Computed values

According to HSE, cubic GaIrRuV (F-43m) (remark: without LO-TO splitting) has a highest-frequency Γ mode without LO–TO splitting of 237 1/cm. According to GGA-PBEsol, CrSnO2 (P63/mmc) (remark: without LO-TO splitting) has a highest-frequency Γ mode without LO–TO splitting of 551 1/cm. At the HSE level, C40 VSi2 (P6222) (remark: without LO-TO splitting) shows a highest-frequency Γ mode without LO–TO splitting of 449 1/cm. At the N12 level, tetragonal AlZnPdRh (P4mm) (at 6 GPa) (remark: without LO-TO splitting) shows a highest-frequency Γ mode without LO–TO splitting of 328 1/cm. At the GGA-PBEsol level, cubic Zn$_{2}$Si (Fm-3m) (+2% biaxial strain parallel to (001), zero out-of-plane strain) (remark: without LO-TO splitting) shows a highest-frequency Γ mode without LO–TO splitting of 232 1/cm. According to MACE-MPA-0 (machine-learned potential), monoclinic In$_{3}$ZrHf$_{2}$Mg$_{6}$ (C2/m) (at 4 GPa) (remark: without LO-TO splitting) has a highest-frequency Γ mode without LO–TO splitting of 265 1/cm. At the GGA-PBEsol level, tetragonal Fe$_{2}$YP$_{2}$ (I4/mmm) (at the lattice parameters of YRu$_{2}$P$_{2}$) (remark: without LO-TO splitting) shows a highest-frequency Γ mode without LO–TO splitting of 337 1/cm. At the GGA-PBEsol level, L10 FeNi (P4/mmm) (uniaxially strained by +3% along [100]) (remark: without LO-TO splitting) shows a highest-frequency Γ mode without LO–TO splitting of 299 1/cm. According to GGA-PBEsol, Ta2VMnCo2 (C2/m) (remark: without LO-TO splitting) has a highest-frequency Γ mode without LO–TO splitting of 348 1/cm. According to PET-MAD-S 1.6 (machine-learned potential), rhombohedral ordered In$_{0.5}$Al$_{0.5}$P$_{0.75}$Sb$_{0.25}$ (R3m) (at the lattice parameters of Ga$_{2}$Al$_{2}$P$_{3}$Sb) (remark: without LO-TO splitting) has a highest-frequency Γ mode without LO–TO splitting of 490 1/cm. At the DFT-LDA level, rhombohedral Na$_{2}$RbAs (R-3m) (remark: without LO-TO splitting) shows a highest-frequency Γ mode without LO–TO splitting of 192 1/cm. According to LC-ωPBE, hexagonal TlYSSe (P-6m2) (uniaxially strained by -3.6% along [0001]) (remark: without LO-TO splitting) has a highest-frequency Γ mode without LO–TO splitting of 306 1/cm. According to MACE-MPA-0+D3(BJ) (machine-learned potential), tetragonal Cu$_{2}$LuLaO$_{2}$Te$_{2}$ (P4mm) (remark: without LO-TO splitting) has a highest-frequency Γ mode without LO–TO splitting of 430 1/cm. At the r²SCAN level, cubic Cr$_{3}$Si (trichromium silicide) (Pm-3n) ((110) biaxial strain, ε = -1.2%) (remark: without LO-TO splitting) shows a highest-frequency Γ mode without LO–TO splitting of 450 1/cm. According to SevenNet-0 (machine-learned potential), cubic InFe (Pm-3m) (remark: without LO-TO splitting) has a highest-frequency Γ mode without LO–TO splitting of 152 1/cm. At the r²SCAN level, tetragonal ordered HgS$_{0.8}$Se$_{0.2}$ (I-4) (remark: without LO-TO splitting) shows a highest-frequency Γ mode without LO–TO splitting of 271 1/cm. At the vdW-DF-C09 level, tetragonal RbCl$_{2}$F (P4/mmm) (uniaxially strained by +1% along [100]) (remark: without LO-TO splitting) shows a highest-frequency Γ mode without LO–TO splitting of 433 1/cm. According to HSE, rhombohedral CuGeAsTe (R3m) (remark: without LO-TO splitting) has a highest-frequency Γ mode without LO–TO splitting of 251 1/cm. At the PET-OMAD-S (machine-learned potential) level, rhombohedral B$_{7}$P$_{4}$Sb$_{3}$ (R3m) (remark: without LO-TO splitting) shows a highest-frequency Γ mode without LO–TO splitting of 777 1/cm. At the PET-OMat-S (machine-learned potential) level, Cu2CdSnTe4 (I-42m) (remark: without LO-TO splitting) shows a highest-frequency Γ mode without LO–TO splitting of 178 1/cm. Experimentally, Cu2CdSnTe4 (I-42m) has a highest zone-centre phonon of 196 cm⁻¹ (powder, Raman). At the GGA-PBEsol level, orthorhombic Sr$_{4}$N$_{2}$Se (Cmcm) (remark: without LO-TO splitting) shows a highest-frequency Γ mode without LO–TO splitting of 432 1/cm. According to GGA-PBEsol, trigonal YLaCN$_{2}$O$_{2}$ (P3m1) (remark: without LO-TO splitting) has a highest-frequency Γ mode without LO–TO splitting of 2091 1/cm. At the GGA-PBEsol level, Co2PdSn4 (R-3m) (+2.25% biaxial strain in the (0001) plane) (remark: without LO-TO splitting) shows a highest-frequency Γ mode without LO–TO splitting of 212 1/cm. According to GFN1-xTB (tight binding), monoclinic GaB$_{3}$N$_{4}$ (Pm) (at the lattice parameters of ScB$_{3}$N$_{4}$) (remark: without LO-TO splitting) has a highest-frequency Γ mode without LO–TO splitting of 1114 1/cm.